According to VASP (mBJ), GaSb (ε = +1.6%) has a B_rad of 1.11 10⁻¹⁰ cm³/s, a log₁₀ Cp (direct Auger) of -28.07 cm⁶/s and a height of the lowest X or L valley of 0.244 eV.
According to r²SCAN, Ca2SmRu2 (space group C2/m) has a calculated density of 5.48 g/cm³ and a N(EF) of 0.667 per eV per atom.
At the r2SCAN+rVV10 level, RbSrBr3 (space group #62) shows a calculated density of 3.66 g/cm³, a signed distance to the hull of all other phases (positive above) of 27 meV per atom and an atomisation energy per atom of 3.69 eV atom⁻¹.
According to r2SCAN+rVV10, Tl3BiO3 (space group #8) has a mean atomic volume of 23.0 Å^3/atom.
According to our DFT code (PBEsol), Si: silicon with 1 C, 1 O, 1 Si and 1 H added, structure f14f3b has an energy change from the start of -2.64 eV.
At the VASP (PBEsol, Makov-Payne) level, fourfold-coordinated F next to Si in HfO2 at Δμ(O) = −3 eV (remark: Fermi level 2 eV below the conduction edge) shows a formation energy of the defect of 1.26 eV.
At the r²SCAN level, η-Hf3N2 shows a formation enthalpy of -1.61 eV atom⁻¹.
At the r²SCAN level, RaSrNi2Si2 (space group #54) shows a magnetic moment per atom of 0.00 μB per atom.
At the GGA-PBE level, C40 TaSi2 (space group P6222) shows a mean atomic volume of 14.7 Å^3/atom. Measurements on it find a volume of 14.47 Å³/atom (diffraction).
According to r²SCAN, LaIrGa (space group #62) has a mean atomic volume of 20.8 Å^3/atom.
According to r²SCAN, Pt3Cu (space group Cmmm) has a magnetic moment per atom of 0.00 μB per atom.
At the r²SCAN level, NbRhSn (space group #216) shows a formation enthalpy of -0.58 eV atom⁻¹.